Simulation summary

Calculations on cubic BAs (F-43m) (at 4 GPa) with MACE-MPA-0 (machine-learned potential) yield a mean atomic volume of 13.6 Å³ per atom. In the lab, BAs (F-43m) at ambient pressure shows a volume of 13.63 Å³/atom (diffraction).
Calculations on In₃N₂As (Imm2) ((001) plane strained biaxially by +2%) with SevenNet-l3i5 (machine-learned potential) yield a mean atomic volume of 19.9 Å³ per atom.